[WC] FeScSb in P63mc, hexagonal: near-Fermi-level density of states (DOS, window half-width ≈ 0.2 eV) = 0.892 states/eV per atom, near-EF spin polarization = -45.33 %, highest spin magnetic moment among all atomic sites = 1.448 Bohr magnetons, magnetocrystalline anisotropy energy E_MCA (positive favors an easy axis) = 0.117 meV per atom, uniaxial magnetocrystalline anisotropy constant Ku (positive for easy axis) = 1.062 MJ/m³, orbital moment m_orb of the most strongly magnetic element = 0.083 Bohr magnetons
[PBEsol] BaPdGa6 in P4/mmm (remark: doubtful): near-Fermi-level density of states (DOS, window half-width ≈ 0.2 eV) = 0.336 states/eV per atom
[HSE06] GdPd2Si2 in I4/mmm, -3% uniaxial strain along [001]: near-Fermi-level density of states (DOS, window half-width ≈ 0.2 eV) = 0.330 states/eV per atom, near-EF spin polarization = -2.59 %, highest spin magnetic moment among all atomic sites = 7.097 Bohr magnetons
[PBEsol] FeNi3 in Pmmm, orthorhombic: near-Fermi-level density of states (DOS, window half-width ≈ 0.2 eV) = 1.024 states/eV per atom, average band velocity magnitude at EF = 2.675 10⁵ m/s, near-EF spin polarization = -66.53 %, VRH shear modulus G = 106.1 GPa, E_VRH = 274.8 GPa, highest spin magnetic moment among all atomic sites = 2.683 Bohr magnetons [observed: FeNi3 (Cu3Au type, Pm-3m): ordered moment 2.99 μB (for Fe, ordered state)]
[optB88-vdW] In4Rh2IrBa in R-3m, rhombohedral, +3% biaxial strain parallel to (11-20): near-Fermi-level density of states (DOS, window half-width ≈ 0.2 eV) = 0.550 states/eV per atom
[MS1] ordered TiNi2Al0.5Ga0.5 in P4/mmm, tetragonal (remark: doubtful: the cell isn't fully relaxed): near-Fermi-level density of states (DOS, window half-width ≈ 0.2 eV) = 0.852 states/eV per atom
[OFR2] Pt5Cu in P4/mmm: near-Fermi-level density of states (DOS, window half-width ≈ 0.2 eV) = 1.456 states/eV per atom
[HSEsol] BiHf2Sb3 in Fmm2, orthorhombic: near-Fermi-level density of states (DOS, window half-width ≈ 0.2 eV) = 0.154 states/eV per atom
[r²SCAN] Co3FeGe in Cmcm, orthorhombic, at 6 GPa: near-Fermi-level density of states (DOS, window half-width ≈ 0.2 eV) = 0.526 states/eV per atom, near-EF spin polarization = -37.15 %, highest spin magnetic moment among all atomic sites = 3.014 Bohr magnetons
[HSE06] W2NiPt in Pmm2, at 2 GPa: near-Fermi-level density of states (DOS, window half-width ≈ 0.2 eV) = 0.466 states/eV per atom, average band velocity magnitude at EF = 5.200 10⁵ m/s
[SCAN+rVV10] L10 PtFe in P4/mmm, tetragonal: near-Fermi-level density of states (DOS, window half-width ≈ 0.2 eV) = 0.578 states/eV per atom, average band velocity magnitude at EF = 5.737 10⁵ m/s, near-EF spin polarization = -51.17 %, highest spin magnetic moment among all atomic sites = 3.209 Bohr magnetons [observed: ordered moment 2.8 μB (for Fe, by neutron diffraction, on a bulk sample)]
[v2-sregTM] BiMg5Ga2 in I4/mmm, tetragonal: near-Fermi-level density of states (DOS, window half-width ≈ 0.2 eV) = 0.403 states/eV per atom
[SCAN] epsilon-Fe3N: near-Fermi-level density of states (DOS, window half-width ≈ 0.2 eV) = 0.542 states/eV per atom, near-EF spin polarization = -57.12 %, highest spin magnetic moment among all atomic sites = 2.360 Bohr magnetons [observed: ordered moment 2 μB (powder, for Fe, SQUID magnetometry)]
[HSEsol] Ga4Co5Mn in P4/mmm, tetragonal: near-Fermi-level density of states (DOS, window half-width ≈ 0.2 eV) = 0.353 states/eV per atom, near-EF spin polarization = -17.64 %, highest spin magnetic moment among all atomic sites = 3.719 Bohr magnetons
[WC] Cd2Al3 in P-3m1: near-Fermi-level density of states (DOS, window half-width ≈ 0.2 eV) = 0.377 states/eV per atom
[PBEsol] NiCoTi6 in P-6m2, hexagonal: near-Fermi-level density of states (DOS, window half-width ≈ 0.2 eV) = 1.408 states/eV per atom
[AM05] TaNb2Si3Ge3 in C2: near-Fermi-level density of states (DOS, window half-width ≈ 0.2 eV) = 0.393 states/eV per atom
[PBEsol] AuInOSe in P4mm: near-Fermi-level density of states (DOS, window half-width ≈ 0.2 eV) = 0.362 states/eV per atom
[HISS] CrNi3Se2S2 in Cmm2: near-Fermi-level density of states (DOS, window half-width ≈ 0.2 eV) = 0.462 states/eV per atom
[HSE12+SOC] orthorhombic perovskite MoSrO3 in Imma, orthorhombic, +0.75% uniaxial strain parallel to [001] (remark: doubtful): near-Fermi-level density of states (DOS, window half-width ≈ 0.2 eV) = 0.331 states/eV per atom
[r²SCAN] Ni5Ir2Fe3 in P3m1, trigonal, +1.5% uniaxial strain parallel to [0001]: near-Fermi-level density of states (DOS, window half-width ≈ 0.2 eV) = 1.089 states/eV per atom, near-EF spin polarization = -50.43 %, highest spin magnetic moment among all atomic sites = 2.860 Bohr magnetons
[r2SCAN+rVV10] Ga2CoTi6 in P-62m, hexagonal: near-Fermi-level density of states (DOS, window half-width ≈ 0.2 eV) = 1.177 states/eV per atom
[rev-vdW-DF2] MoTiSe3Te in Cm: near-Fermi-level density of states (DOS, window half-width ≈ 0.2 eV) = 0.690 states/eV per atom
[r2SCAN-L] Mo3SiC in Cmcm, orthorhombic, lattice fixed to that of Ta3SiC: near-Fermi-level density of states (DOS, window half-width ≈ 0.2 eV) = 0.776 states/eV per atom